{"compound": "NaCa₇Ni₁₅O₂₀(PO₆)(O₂)₇", "space_group": "No. 6", "method": "r2SCAN+U", "volume [Å³/atom]": 13}
{"compound": "Ti₆C₅Sb", "space_group": "No. 160", "method": "r2SCAN", "volume [Å³/atom]": 12}
{"compound": "Rh₂HfGa", "space_group": "No. 139", "method": "r2SCAN", "volume [Å³/atom]": 15}
{"compound": "BaGa₄Se₇", "space_group": "No. 7", "method": "r2SCAN+rVV10", "volume [Å³/atom]": 26, "experimental value": "volume 26.01 Å³/atom (93 K, diffraction)"}
{"compound": "Sn₂W₃O₈", "space_group": "No. 160", "method": "HSEsol", "volume [Å³/atom]": 16}
{"compound": "PbSi₂₃", "space_group": "No. 156", "method": "r2SCAN", "volume [Å³/atom]": 21}
{"compound": "Zr₈TiNbZn₂Sb₄", "space_group": "No. 5", "method": "r2SCAN+rVV10", "volume [Å³/atom]": 21}
{"compound": "HfSi₂N₄", "space_group": "No. 166", "method": "HSE06", "volume [Å³/atom]": 11}
{"compound": "LuMn2SiN", "space_group": "Cmcm", "method": "r2SCAN", "volume [Å³/atom]": 14}
{"compound": "LuAlTeS₂", "space_group": "No. 166", "method": "HSE06+D3", "volume [Å³/atom]": 26}
{"compound": "Y₂₀Zr₉N₃₂", "space_group": "No. 155", "method": "HSE06", "volume [Å³/atom]": 14}
{"compound": "Zr₅TaN₆", "space_group": "No. 12", "method": "r2SCAN", "volume [Å³/atom]": 12}
{"compound": "KRh₃O₆", "space_group": "No. 187", "method": "r2SCAN", "volume [Å³/atom]": 15}
{"compound": "CaMgAl2Te2S3", "space_group": "P3m1", "method": "r2SCAN+rVV10", "volume [Å³/atom]": 25}
{"compound": "Tl3AsO4", "space_group": "Pmn21", "method": "HSE06", "volume [Å³/atom]": 23}
{"compound": "Lu₂Ni₂Br", "space_group": "No. 194", "method": "r2SCAN", "volume [Å³/atom]": 21}